DFT results

Formula & Space group & System & Theory & Remark & Result & experiment \\
\hline
VCrNi$_2$O$_6$ & #146 & - & r²SCAN+U & - & formation energy from the elements -1.9 eV per atom & - \\
Lu$_4$As$_3$Se & #65 & spin-orbit: if heavy & the bands' velocities (r²SCAN, with PBEsol's spin-orbit correction) & - & ħω_p (r2SCAN, incl. any SOC correction) 4.12 eV & - \\
MnMgGe$_2$O$_6$ & #146 & - & r²SCAN+U & - & mass density 5.28 g cm⁻³; energy relative to competing phases 17 meV atom⁻¹ & - \\
BeHfC & #194 & - & DFT-r2SCAN & - & ρ$_{ph}$(300 K) along the best-conducting direction (r2SCAN) 6.93 micro-ohm cm; maximum-to-minimum directional resistivity ratio from the r²SCAN functional 1.22; electron-phonon resistivity at 77 K in the Ziman approximation 0.70 micro-ohm cm; phonon-limited temperature coefficient of resistivity α (r2SCAN, 300 K) 0.454 % per K; Drude relaxation time at room temperature (r2SCAN) 29.5 fs; Drude plasma frequency calculated with r2SCAN 4.74 eV & - \\
Cd$_2$BaSb$_2$ & #62 & temperature: 600, bands: hse06, carriers: electrons, doping: 19 & AMSET without the carriers' screening of phonons (r²SCAN's bands fitted to HSE06's, with spin-orbit coupling) & - & AMSET electron drift mobility at T = 600 K 82 cm² V⁻¹ s⁻¹; AMSET electron mobility along the second-best axis at 600 K 95 cm² V⁻¹ s⁻¹; POP share of the total electron scattering rate at 600 K (pure crystal) 96 %; 1/τ$_{POP}$ (electrons, pure crystal, 600 K) 76.3 per ps; μ$_e$ (n = 10¹⁹ cm⁻³, 600 K, AMSET) 72 cm² V⁻¹ s⁻¹; n-type electrical conductivity from AMSET at a carrier density of 10¹⁹ cm⁻³ and T = 600 K 115 S/cm & - \\
Pt$_3$Co & #65 & double counting: fixed, bands: r2scan, kelvin: 600 & r²SCAN+DMFT at 600 K with a fixed double counting & - & sensitivity of the electrical resistivity to a factor-of-ten decrease in the assumed scattering rate 43 %; paramagnetic PF (DMFT, 600 K) 7.4 μW/(cm K²); paramagnetic DMFT electronic thermal conductivity at 600 K 57.8 W/mK & - \\
TaScSrBaO$_6$ & #82 & - & r²SCAN, of the electrons alone, at long wavelengths & - & birefringence magnitude 0.010; optical refractive index 2.104 & - \\
Y$_4$Sb$_3$O$_{16}$As & #5 & (110) surface plane & DFT-r2SCAN & - & surface formation energy 1.3 J/m^2 & - \\
Ta$_3$AlO$_6$ & #193 & - & DFT-r2SCAN & - & magnetization M 0.0 Bohr magnetons per atom & - \\
BaLa2O4 & Fd-3m & - & DFT-r2SCAN & - & magnetization M 0.0 Bohr magnetons per atom & - \\
GaBi$_2$AsTe$_6$ & #146 & - & r²SCAN+rVV10 & - & magnetization M 0.0 Bohr magnetons per atom & - \\
Mg3PdP2 & P-4m2 & (201) surface & DFT-r2SCAN & may be polar & surface formation energy 0.7 J/m^2 & - \\
Cr$_2$P$_2$O$_7$ & #15 & - & r²SCAN+U & - & formation energy from the elements -2.3 eV per atom & - \\
ScCsTe$_2$ & #166 & temperature: 900, bands: hse06, carriers: electrons, doping: 19 & strained cells' stresses (r²SCAN) & - & longitudinal modulus used as AMSET input 57 GPa & - \\
Sn$_2$ZnCdAs$_4$ & #82 & (116) surface plane & r²SCAN+rVV10 & - & surface formation energy 0.8 J/m^2 & - \\
GaSb & - & temperature: 300 & DFT-r2SCAN & - & κ$_{ph}$ ∥ c (300 K, BTE, r2SCAN) 37.89 W/mK & thermal conductivity = 40 W/(m K) (300 K) \\